crystal, symmetry, case, method, remark, calculated band gap [eV], experiment
BiSI, P3m1, -, GW (G0W0@r2SCAN), -, 2.64, "BiSI (Pnma): band gap = 1.51 eV (powder, diffuse reflectance)"
BaNiRhP2, "I-4m2, No. 119", -, HSE06, -, 0.00, -
SrBrCl, "P4/mmm, No. 123", "superlattice, 2/2 stacking", AM05, -, 4.17, -
PdCuBiO, "P4/nmm, No. 129", -, HSE06, -, 0.00, -
Pb3Ge3S2Se2Te2, Cm, on the lattice of Sn3Ge3S2Se2Te2, evGW0@r2SCAN, -, 0.54, -
ZnCd2Al3Bi3Te3, "Cm, No. 8", -, HSE12, -, 0.94, -
Ti6Al3CN2, Cm, -, HSE06, -, 0.00, -
MnCo2In3, "P4/mmm, No. 123", -, PBEsol, -, 0.00, -
1T-zirconium disulfide, -, -, LDA (VWN), -, 0.74, band gap = 1.82 eV
rocksalt gallium nitride, -, "+2% strain along the [001] axis, no transverse cell relaxation", LDA, -, 0.39, "unstrained GaN (hexagonal, P63mc): band gap = 3.4 eV"
CaLa2Ga3, P4/mmm, -, HSE06, -, 0.00, -
V3Cr2W7, "Immm, No. 71", +1.2% (100) biaxial strain, HSE06, -, 0.00, -
PtS, P42/mmc, +0.75% shear strain between [001] and [100], LAK, -, 0.80, "unstrained PtS (P42/mmc): optical gap = 0.8 eV (300 K, direct)"
t-zirconia, -, +2% (100) biaxial strain, vdW-DF, -, 4.00, "unstrained ZrO2 (tetragonal, P42/nmc): band gap = 5.8 eV"
Ga7As6Sb, "I-4m2, No. 119", -, r²SCAN, -, 0.64, -
Fr5CuO2Te, "P4/mmm, No. 123", "(110)-plane biaxial strain: -3%, cell clamped out of plane", HSE06, -, 1.56, -
Zr3SSe5, "P3m1, No. 156", -, DSH, -, 1.15, -
stannite copper zinc germanium selenide, "I-42m, No. 121", +1% (001) biaxial strain, r²SCAN, doubtful: the gap is so narrow that the bands may be crossed or inverted, 0.07, unstrained Cu2ZnGeSe4 (phase not stated): band gap = 1.63 eV (direct)
Rb2NaAsF6, "Fm-3m, No. 225", -, GW (G0W0@PBE), -, 7.44, -
InFeF6, "P-1, No. 2", "-1.5% strain along the [11-20] axis, no transverse cell relaxation", PBEsol+DMFT, -, 5.92, -
1T-CrTe2, P-3m1, -, PBEsol+DMFT, -, 0.00, -
ilmenite-type lithium niobate, -, +1% (0001) biaxial strain, DD-RSH-CAM, -, 6.88, "unstrained LiNbO3 (R3c): optical gap = 3.8 eV (single crystal, approximate, absorption edge at 330 nm)"
In3AlP3Bi, "Cm, No. 8", -, r²SCAN, -, 0.00, -
NaRhSe2, "R-3m, No. 166", -, PBEsol, -, 0.49, -
SiGe, "I213, No. 199", -, HSE06, -, 0.00, "Si0.5Ge0.5 (alloy, amorphous): optical gap = 1.43 eV (film, hydrogenated a-Si,Ge:H, about 50 at.% Ge, magnetron sputtered, Tauc plot)"
Sn2SeS, "Pm, No. 6", -, DSH, -, 0.48, -
LuPdP, "Amm2, No. 38", -, HSE06, -, 0.00, -
HfZrSn2Se8, "I-4m2, No. 119", lattice parameters set to HfZrSn2S8 values, GAM, -, 0.78, -
MgGa2SiAs4, "I-42m, No. 121", -, AM05, -, 0.73, -
CaY2InN, "P4/mmm, No. 123", -, r²SCAN, -, 0.00, -
NaLiIn2Se4, "I-4, No. 82", lattice parameters set to NaLiGa2Se4 values, r²SCAN, -, 2.25, -
RbKSb2S4, "C2, No. 5", -, HSE06, -, 2.46, -